Simulation summary

Sr2ZrNbO6 (space group I4/m), (100) in-plane biaxial strain of -1.2%
functional: DFT (LDA)
cell volume per atom: 12.9 Å3/atom

TiPdAlAs (space group Pmn2_1), under uniaxial strain of -0.8% in the [010] direction
functional: DFT-PBE
cell volume per atom: 17.0 Å3/atom

AlBC (space group P-6m2)
functional: MACE-MPA-0 (machine-learned potential)
cell volume per atom: 9.9 Å3/atom

In3Al2As2Sb3 (space group R3m)
functional: PET-OMat-S (machine-learned potential)
cell volume per atom: 31.1 Å3/atom

Zn2SeTe (space group P3m1), (11-20) in-plane biaxial strain of -1%
functional: PBE+D3
cell volume per atom: 26.1 Å3/atom

NiAgIn3 (space group P3m1), (10-10) in-plane biaxial strain of -0.5%
functional: PET-MAD-S 1.6 (machine-learned potential)
cell volume per atom: 19.7 Å3/atom

Ba2ZrTiO6 (space group P4/mmm)
functional: DFT-PBEsol
cell volume per atom: 13.7 Å3/atom

MoPt2Si3 (space group Pmc21), +1% uniaxial strain along [100]
functional: DFT-r2SCAN
cell volume per atom: 14.8 Å3/atom
lab value: unstrained MoPt2Si3 (Pmc21): volume 14.57 Å³/atom (293 K, diffraction)

elpasolite Cs2LiYCl6 (space group Fm-3m)
functional: WC
cell volume per atom: 27.2 Å3/atom
lab value: volume 28.82 Å³/atom (diffraction)

realgar (AsS) (space group P2_1/c)
functional: r2SCAN+D3(BJ)
cell volume per atom: 24.9 Å3/atom
lab value: volume 24.92 Å³/atom (296 K, diffraction)

Fe5Co4Pd (space group P4/m), under uniaxial strain of -1.6% in the [110] direction
functional: PET-OMat-S (machine-learned potential)
cell volume per atom: 12.0 Å3/atom

Hf2ZrGeO8 (space group P-4m2), at 1.5 GPa
functional: PET-OMAD-S (machine-learned potential)
cell volume per atom: 10.7 Å3/atom

Ti4CN (space group I-4m2), +1% uniaxial strain along [100]
functional: GFN1-xTB (tight binding)
cell volume per atom: 12.5 Å3/atom

Pt2Ni2SiGe3 (space group Pm), (001) in-plane biaxial strain of -1%
functional: DFT-PBEsol
cell volume per atom: 14.2 Å3/atom

V3BiSb (space group R-3m), (0001) in-plane biaxial strain of -0.5%
functional: DFT-r2SCAN
cell volume per atom: 18.1 Å3/atom

Sn5SiGe6 (space group P3m1), (11-20) in-plane biaxial strain of -1%
functional: SevenNet-0+D3(BJ) (machine-learned potential)
cell volume per atom: 27.2 Å3/atom

lithium niobate-type ZnGeO3, (0001) in-plane biaxial strain of -2%
functional: DFT-PBEsol
cell volume per atom: 9.3 Å3/atom

La2MnNiO6 (space group Fm-3m)
functional: DFT-PBE
cell volume per atom: 11.6 Å3/atom

Na3Cl2Br (space group P-6m2), (0001) in-plane biaxial strain of +3%
functional: DFT-PBEsol
cell volume per atom: 24.7 Å3/atom

NiHgAl4 (space group R-3m)
functional: DFT-PBEsol
cell volume per atom: 17.4 Å3/atom

Hf2Zr2C3As (space group R-3m)
functional: optB88-vdW
cell volume per atom: 14.6 Å3/atom

LuSBr (space group Pmmn)
functional: vdW-DF-cx
cell volume per atom: 26.8 Å3/atom

ScIn3N4 (space group Pm-3m), -2.4% uniaxial strain along [111]
functional: PET-MAD-S 1.6 (machine-learned potential)
cell volume per atom: 12.1 Å3/atom

HfSSe (space group P3m1), (0001) in-plane biaxial strain of -1%
functional: DFT (LDA)
cell volume per atom: 21.3 Å3/atom